DFT results

Calculations on orthorhombic lithium tetraselenophosphate in Pmn21 with PBEsol yield a direction-averaged hole mass m_h (harmonic mean) of 1.156 m_e, an isotropic shear modulus μ (Hill approximation) of 9.06 GPa, a Hill-averaged Young's modulus of 24.47 GPa, a Poisson's ratio from the Hill-averaged bulk and shear moduli of 0.350 and an isotropic aggregate V_P of 3.411 km s⁻¹.
Calculations on triclinic AlAsSSe3 in P1 (+1.6% uniaxial strain along [010]) with QSGW yield a calculated band-gap energy of 2.90 eV.
With PBEsol, we obtain for monoclinic PdPtIn3 in P2/m an average volume per atom of 19.7 Å3/atom.
Calculations on Sn3Cd3STe5 in Cm with PET-OMAD-S (machine-learned potential) yield a bulk modulus of 44 GPa.
With LDA, we obtain for orthorhombic Ni2AgCu5 in Pmm2 (-3% uniaxial strain along [100], other dimensions held) a N(E) within ~0.2 eV of E_F of 0.486 states/eV per atom.
With MVS, we obtain for hexagonal Au2InSn2 in P63/mmc (remark: doubtful) a N(E) within ~0.2 eV of E_F of 0.335 states/eV per atom.
Calculations on orthorhombic Ca2LaPt2PdGa3 in Amm2 with vdW-DF-cx yield a N(E) within ~0.2 eV of E_F of 0.506 states/eV per atom.
With HSE06, we obtain for trigonal AuNi4Cu4In3 in P3m1 (at 3 GPa) an average volume per atom of 13.7 Å3/atom.
Calculations on trigonal Ta2WMoN4 in P3m1 with LDA (VWN) yield a N(E) within ~0.2 eV of E_F of 0.308 states/eV per atom.
Calculations on Heusler NbCo2Al (at 8 GPa) with PBEsol yield a N(E) within ~0.2 eV of E_F of 0.433 states/eV per atom, an average band velocity magnitude at E_F of 2.815 10⁵ m/s and a maximum site-projected spin moment of 0.967 μB. As measured, NbCo2Al (Fm-3m) at ambient pressure has an ordered moment of 0.67 μB (for Co).
With r2SCAN, we obtain for CoNi8CuSn2 in P3m1 a ΔE_f of 0.03 eV atom⁻¹.
With HSE12s, we obtain for trigonal MgHg2STe2 in P3m1 a calculated band-gap energy of 0.69 eV.
Calculations on Mg3S2Se in P63mc (at 2 GPa) with B3PW91 yield a calculated smallest valence-to-conduction band gap at the same k-point of 4.479 eV and an optical transition energy (median) of 8.300 eV.
Calculations on RbTlCu2H4 in F-43m with PBEsol yield a ΔE_f of 0.05 eV atom⁻¹.
Calculations on Pb2CN2Cl2 in C2/m with PBEsol yield a speed of sound (shear waves, polycrystal) of 1.582 km s⁻¹ and a Debye characteristic temperature from elastic data of 192.4 K.
Calculations on tetragonal Ni4Si in P4/nmm with PBEsol yield an average volume per atom of 11.4 Å3/atom.
Calculations on orthorhombic Sr4Al5Zn in Amm2 with HSE06 yield a ΔE_f of -0.21 eV atom⁻¹.
With PBEsol, we obtain for trigonal Cr2FeCo9N3 in P-3m1 a ΔE_f of 0.01 eV atom⁻¹.
With LDA, we obtain for wurtzite LiBr in P63mc (at 4.5 GPa) a static dielectric constant of 4.2. As measured, LiBr (Fm-3m) at ambient pressure has a static permittivity of 13.25.
With LDA, we obtain for TaCr7 in I4/mmm (at 6 GPa) a calculated band-gap energy of 0.00 eV.
With MVS, we obtain for monoclinic Ga6PAs5 in C2 (+3% uniaxial strain along [100], other dimensions held) (remark: doubtful) an electron band mass of 0.19 m_e.
With r2SCAN, we obtain for La2Pd4Pt2Al in C2/m (+3.6% uniaxial strain along [001]) a lattice parameter a of 9.833 angstrom, a b-axis length of 5.690 angstrom, a c-axis length of 6.445 angstrom, a mass density of 10.71 g/cc, a mean distance to the closest neighbouring atom of 2.639 angstrom and a minimum first-shell coordination distance d_min of Pt of 2.531 angstrom.
Calculations on rhombohedral Pb3SnSeTe3 in R3m with PBEsol yield a calculated smallest valence-to-conduction band gap at the same k-point of 0.310 eV.
Calculations on trigonal Fe2Pt in P-3m1 with MACE-MPA-0 (machine-learned potential) yield an average volume per atom of 13.6 Å3/atom.